DFT results

We ran evGW@r²SCAN on NaLiTiF6 in P312 and found that its computed Eg is 11.7 eV.
When BaIn2 in Imma (biaxial ε∥ = -0.75%, (001) plane) is calculated with PBEsol, the electronic DOS in a window of about ±0.2 eV centered on the Fermi energy is 0.243 states/eV per atom, the energy difference ΔE with respect to the unstrained lattice is 0.686 meV atom⁻¹ and the average in-plane stress (tensile positive) is -0.489 GPa.
We ran HSE06 on YAlO3 in Imma (-2% uniaxial strain along [100]) and found that its computed Eg^dir is 6.017 eV.
When Mg3Zn2S3Se2 in R3m is calculated with LDA, the CBM effective mass is 0.15 m0.
We ran HSE12s on Ti2TaAl5 in Pmmm and found that its softest optical mode frequency at q = 0 (negative if unstable) is 148.6 cm^-1.
We ran SevenNet-0+D3(BJ) (machine-learned potential) on CaWS4 in I41/a and found that its ΔHf is -1.1 eV atom⁻¹.
We ran HSE06 on InAl3P3Sb in P3m1 and found that its average volume per atom is 24 Å³ per atom.
When Mg2NF in I41/amd (+1% biaxial strain in the (110) plane) is calculated with PBEsol, the ε⊥ (normal to the (110) plane) is -0.367 %.
When cadmium telluride in P42/mnm is calculated with PBEsol, the average volume per atom is 36 Å³ per atom. In the lab, CdTe (F-43m) shows a volume of 34.01 Å³/atom (diffraction).
We ran HSE06 on Sr3VBiO8 in R3m and found that its ΔHf is -2.3 eV atom⁻¹.
We ran rMGGAC on Ba4Zr3PbO12 in Im-3m and found that its computed Eg^dir is 3.523 eV.
When ScAgSn in Amm2 is calculated with PET-OMat-S (machine-learned potential), the ΔHf is -0.4 eV atom⁻¹.